Simulation summary

Ni₅Sr₃Li₂N₄ in Immm | DFT-r2SCAN (remark: the magnetic order is undecided) | largest local moment 0.28 μB | μ_0M_s 0.08 T | Fermi-level spin polarization magnitude 33 % | energy advantage of parallel spin alignment over the best alternative arrangement 0.0 meV per magnetic atom
Ni₂CoCa in R3̄m | DFT-r2SCAN | largest local moment 1.99 μB | μ_0M_s 0.52 T | Fermi-level spin polarization magnitude 67 % | energy advantage of parallel spin alignment over the best alternative arrangement 23 meV per magnetic atom
plutonium dodecaboride (PuB₁₂) in Fm3̄m | DFT-r2SCAN | largest local moment 4.24 μB | μ_0M_s 0.50 T | Fermi-level spin polarization magnitude 17 % | energy advantage of parallel spin alignment over the best alternative arrangement 103 meV per magnetic atom
TiNaSe₂ in R3̄m | DFT-r2SCAN (remark: the magnetic order is undecided) | largest local moment 0.85 μB | μ_0M_s 0.00 T | Fermi-level spin polarization magnitude 0.0 % | energy advantage of parallel spin alignment over the best alternative arrangement -1 meV per magnetic atom
Co₂KO₃ in P2₁ | r2SCAN+U | largest local moment 2.71 μB | μ_0M_s 0.00 T | energy advantage of parallel spin alignment over the best alternative arrangement -142.5 meV per magnetic atom
Ni₇CrC in F4̄3m | DFT-PBE | largest local moment 2.84 μB | μ_0M_s 0.54 T | Fermi-level spin polarization magnitude 14 % | energy advantage of parallel spin alignment over the best alternative arrangement 74 meV per magnetic atom
Co₂O₅P in P4₁22 | r2SCAN+U | largest local moment 2.94 μB | μ_0M_s 0.00 T | energy advantage of parallel spin alignment over the best alternative arrangement -105 meV per magnetic atom
CoCs₂O₃ in Cm | r2SCAN+U | largest local moment 2.88 μB | μ_0M_s 0.00 T | energy advantage of parallel spin alignment over the best alternative arrangement -6 meV per magnetic atom
Dy2NiO4 in Cmce | r2SCAN+U (remark: 4f moments left out) | largest local moment 1.61 μB | μ_0M_s 0.00 T | energy advantage of parallel spin alignment over the best alternative arrangement -106 meV per magnetic atom
Ru₃TiSr₄O₁₂ in P2₁/c | DFT-r2SCAN | largest local moment 1.12 μB | μ_0M_s 0.29 T | Fermi-level spin polarization magnitude 100 % | energy advantage of parallel spin alignment over the best alternative arrangement 46 meV per magnetic atom
NaMn2F6 in Pc | r2SCAN+U (remark: the magnetic order is undecided) | largest local moment 3.85 μB | μ_0M_s 0.89 T | Fermi-level spin polarization magnitude 100 % | energy advantage of parallel spin alignment over the best alternative arrangement 0.0 meV per magnetic atom
silver(II) fluoride (AgF₂) in Cmce | r2SCAN+rVV10 | largest local moment 0.49 μB | μ_0M_s 0.00 T | energy advantage of parallel spin alignment over the best alternative arrangement -61.2 meV per magnetic atom [observed: AgF2 (Pbca): ordered moment = 0.7 μB (powder, for Ag, neutron diffraction)]